We ran DFT-HSE06 on γ-calcium sulphate in P6222, No. 180 and found that its theoretical band gap is 7.66 eV. When magnesium aluminum oxide in R3m, No. 160 is calculated with DFT-HSE06, the theoretical band gap is 6.63 eV. We ran HSEsol on BeSi4O9 in C2, No. 5 and found that its theoretical band gap is 7.54 eV. When iron(III) oxide in Pbcn, No. 60 is calculated with DFT-HSE06, the theoretical band gap is 4.20 eV. As measured, Fe2O3 (hematite (corundum type), R-3c) has a band gap of 2.0 eV (literature experiment). We ran DFT-HSE06 on Ge8Te7Se in R3m and found that its theoretical band gap is 0.62 eV. When TlAgZn14S16 in Cm is calculated with r2SCANh, the theoretical band gap is 1.63 eV. We ran DD-r2SCANH with spin-orbit coupling on Li7TaO6 in R3, No. 146 and found that its theoretical band gap is 7.71 eV. When Zr2MoSi2 in P4/mbm, No. 127 is calculated with DFT-r2SCAN, the theoretical band gap is 0.00 eV. When Bi6SeO12 in R-3 is calculated with DFT-HSE06, the theoretical band gap is 3.03 eV. When CsRbGa2O(BO3)2 in C2221, No. 20 is calculated with DFT-HSE06, the theoretical band gap is 5.33 eV. We ran DFT-HSE06 on CdIn3O5F in I212121 and found that its theoretical band gap is 2.07 eV. When KBaSrLaTi4O12 in Amm2 is calculated with DFT-HSE06, the theoretical band gap is 3.49 eV. When CsSiTe2 in C2/m is calculated with DFT-r2SCAN, the theoretical band gap is 1.25 eV. When Li3SbSe4 in Pna21, No. 33 is calculated with DFT-HSE06, the theoretical band gap is 2.27 eV. We ran evGW0 on calcium nitride fluoride in I41/amd, No. 141 and found that its theoretical band gap is 3.57 eV. When NdBe2BN3H in P-62c, No. 190 is calculated with DFT-r2SCAN (remark: 4f levels left out), the theoretical band gap is 2.45 eV.